Calculated properties

crystal & space group & theory & remark & result & measured \\
\hline
V2W & No. 12 & r2SCAN & - & lowest optical phonon at the zone centre (negative if imaginary) 146.8 cm⁻¹ & - \\
Ge2PdPt & No. 31 & PBEsol+DMFT & - & largest lasting moment of a d shell in the paramagnet 0.008 μB; largest instantaneous moment of a d shell 0.777 μB; mass enhancement of the quasiparticles 1.009 & - \\
AgInTe2 & I-42d & HISS & - & calculated smallest direct gap 1.387 eV & smallest direct gap 1.12 eV (300 K, absorption) \\
Ba2Br5ClInTl & No. 1 & PBEsol & - & transverse speed of sound in a polycrystal 0.888 km/s; elastic Debye temperature 87.48 K & - \\
HgZn3SeTe3 & R3m & Stillinger-Weber (force field) & - & lowest optical phonon at the zone centre (negative if imaginary) 35.64 cm⁻¹ & - \\
AlTe & No. 160 & r²SCAN+D3(BJ) & - & lowest optical phonon at the zone centre (negative if imaginary) 51.03 cm⁻¹; mean lattice thermal conductivity at 300 K 17.21 W/(m K); lattice thermal conductivity across the c axis at 300 K 25.05 W/(m K); mean lattice thermal conductivity at 300 K with a single isotope of each element 19.54 W/(m K) & - \\
BeHg2Te5Zn2 & No. 160 & PBEsol & without LO-TO splitting & top optical phonon 467 cm-1 & - \\
Cu2Se4SnZn & No. 111 & WC & - & energy of formation -0.29 eV/atom & Cu2Se4SnZn (I-4): formation enthalpy -392 kJ/mol (calorimetry of direct synthesis from the elements) \\